At the r2SCAN+rVV10 level, MnCoSe2 (space group P-4m2) (remark: doubtful: it relaxed to a cell whose proportions differ from the given one's by over 8%) shows a density of states N(E) averaged over approximately E_F ± 0.2 eV of 0.670 states/eV per atom, an average Fermi velocity of 2.447 10⁵ m/s, a degree of spin polarisation around E_F of -8.02 % and a largest local spin magnetic moment μ_spin of 4.234 μ_B.
According to HSE06 hybrid DFT, ScRh4Ga3 (space group R-3m) has a density of states N(E) averaged over approximately E_F ± 0.2 eV of 0.197 states/eV per atom, a polycrystalline shear modulus in the Voigt-Reuss-Hill approximation of 89.19 GPa, a Young's modulus (Voigt–Reuss–Hill average) of 232.4 GPa, an elastic stiffness c11 of 312.0 GPa, an elastic stiffness c12 of 142.1 GPa and an elastic stiffness c13 of 131.3 GPa.
At the HISS+SOC level, Zr2Nb2Ge3 (space group C2/m) (+1.5% biaxial strain in the (001) plane) shows a density of states N(E) averaged over approximately E_F ± 0.2 eV of 0.319 states/eV per atom.
According to WC, HfTaVN3 (space group P3m1) has a density of states N(E) averaged over approximately E_F ± 0.2 eV of 0.572 states/eV per atom.
At the TASK level, SnNi3Au3In3 (space group P3m1) shows a density of states N(E) averaged over approximately E_F ± 0.2 eV of 0.424 states/eV per atom.
According to r2SCAN+D3(BJ), Ti2N2Se (space group P-3m1) (lattice parameters set to Ti2N2S values) has a density of states N(E) averaged over approximately E_F ± 0.2 eV of 0.087 states/eV per atom.
According to DFT (PBEsol), Zr2S3 (space group C2/m) (-2.25% uniaxial deformation along [100]) has a density of states N(E) averaged over approximately E_F ± 0.2 eV of 0.429 states/eV per atom, an energy relative to the unstrained structure of 3.899 meV atom⁻¹ and a σ (uniaxial, tension positive) of -2.847 GPa.
At the r2SCAN meta-GGA level, Ta4Si3P (space group R-3m) shows a density of states N(E) averaged over approximately E_F ± 0.2 eV of 0.351 states/eV per atom.
At the WC level, La2W2C3 (space group C2/m) shows a density of states N(E) averaged over approximately E_F ± 0.2 eV of 0.385 states/eV per atom.
At the TM level, PdS2 (space group Pnnm) ((100) in-plane biaxial strain of +1.2%) shows a density of states N(E) averaged over approximately E_F ± 0.2 eV of 0.580 states/eV per atom, an energy relative to the unstrained structure of 1.771 meV atom⁻¹ and a ⟨σ_∥⟩ (tension positive) of 1.318 GPa.
According to r2SCAN meta-GGA, Zn3N2 (space group P-3m1) has a density of states N(E) averaged over approximately E_F ± 0.2 eV of 0.026 states/eV per atom.
According to WC, YCuO3 (space group R-3c) has a density of states N(E) averaged over approximately E_F ± 0.2 eV of 0.254 states/eV per atom.
At the HSE06 hybrid DFT level, Sr2RuPt3Si4 (space group P-4m2) shows a density of states N(E) averaged over approximately E_F ± 0.2 eV of 0.303 states/eV per atom, a polycrystalline shear modulus in the Voigt-Reuss-Hill approximation of 63.64 GPa, a Young's modulus (Voigt–Reuss–Hill average) of 163.3 GPa, an elastic stiffness c11 of 218.4 GPa, an elastic stiffness c12 of 98.13 GPa and an elastic stiffness c13 of 86.89 GPa.
According to DFT-LDA, NiAl3 (space group Pmmm) ((001) in-plane biaxial strain of -0.8%) has a density of states N(E) averaged over approximately E_F ± 0.2 eV of 0.365 states/eV per atom, an average Fermi velocity of 8.135 10⁵ m/s, an energy relative to the unstrained structure of 0.955 meV atom⁻¹ and a ⟨σ_∥⟩ (tension positive) of -1.172 GPa.
According to HSE06 hybrid DFT, Li3Zn (space group Fm-3m) has a density of states N(E) averaged over approximately E_F ± 0.2 eV of 0.381 states/eV per atom and an average Fermi velocity of 8.874 10⁵ m/s.
According to DFT (PBEsol), Hf3Sn (space group Pm-3m) has a density of states N(E) averaged over approximately E_F ± 0.2 eV of 0.956 states/eV per atom and an average Fermi velocity of 3.132 10⁵ m/s.
At the HSE06 hybrid DFT level, L21 MnPd2In ((001) in-plane biaxial strain of +2%) shows a density of states N(E) averaged over approximately E_F ± 0.2 eV of 0.347 states/eV per atom, a degree of spin polarisation around E_F of -18.73 % and a largest local spin magnetic moment μ_spin of 4.483 μ_B. Measurements on unstrained MnPd2In (Fm-3m) find an ordered moment of 4.3 μB (powder, for Mn, neutron diffraction).
At the DFT-LDA level, AlBiS (space group Cmc2_1) ((001) in-plane biaxial strain of -3%) shows a density of states N(E) averaged over approximately E_F ± 0.2 eV of 0.138 states/eV per atom.
According to DFT (PBEsol), FeMg6Ge2 (space group P-62m) (-4.5% equibiaxial strain in (11-20), other strain components zero) has a density of states N(E) averaged over approximately E_F ± 0.2 eV of 0.320 states/eV per atom, a degree of spin polarisation around E_F of -3.35 %, a largest local spin magnetic moment μ_spin of 1.695 μ_B, an energy relative to the unstrained structure of 36.71 meV atom⁻¹ and a ⟨σ_∥⟩ (tension positive) of -8.032 GPa.
At the DFT-LDA level, Ca2Cu3AlPb4 (space group P-4m2) shows a density of states N(E) averaged over approximately E_F ± 0.2 eV of 0.373 states/eV per atom.
At the WC level, MgCo6GaC2 (space group Fm-3m) (spin polarisation off) shows a density of states N(E) averaged over approximately E_F ± 0.2 eV of 0.817 states/eV per atom.
According to DFT-LDA, SrPtGa2Si (space group I4mm) (at 10 GPa) has a density of states N(E) averaged over approximately E_F ± 0.2 eV of 0.374 states/eV per atom.
At the WC level, CsCl-type NiMn (-2% uniaxial deformation along [001]) shows a density of states N(E) averaged over approximately E_F ± 0.2 eV of 0.774 states/eV per atom, an average Fermi velocity of 3.299 10⁵ m/s, a degree of spin polarisation around E_F of -60.54 % and a largest local spin magnetic moment μ_spin of 3.326 μ_B.
According to DFT (PBEsol), SrMgAl4 (space group P6/mmm) (on the lattice of SrMgGa4) has a density of states N(E) averaged over approximately E_F ± 0.2 eV of 0.406 states/eV per atom.